DFT results

* GeTe (#166): rVV10 volume 30.1 Å3/atom; vs measured: GeTe (Fm-3m): volume 27.16 Å³/atom (diffraction)
* AuIn2Pd8 (#71): r2SCAN meta-GGA volume 16.6 Å3/atom
* AsCaHZn (#166): HSE06 hybrid DFT volume 18.1 Å3/atom
* Fe5Ge (#164): r2SCAN meta-GGA (remark: doubtful) volume 12.0 Å3/atom
* Cu12Ga3Ge (#42): DFT (PBEsol) volume 12.2 Å3/atom
* chalcopyrite CuInS2: DFT-LDA volume 20.3 Å3/atom; vs measured: volume 21.04 Å³/atom (diffraction)
* As4CoFeRh2 (#9): r2SCAN meta-GGA volume 14.4 Å3/atom
* AlGeSc (#63): PET-OMat-S (machine-learned potential) volume 18.2 Å3/atom
* BaMgLa2O5 (Immm): DFT (PBEsol) volume 15.2 Å3/atom
* fluorite-type AuIn2: r2SCAN meta-GGA volume 23.6 Å3/atom; vs measured: volume 22.91 Å³/atom (diffraction)
* V4CrMo4 (C2/m): DFT (PBEsol) volume 13.8 Å3/atom
* MgScGaSe4 (P222): LAK volume 28.2 Å3/atom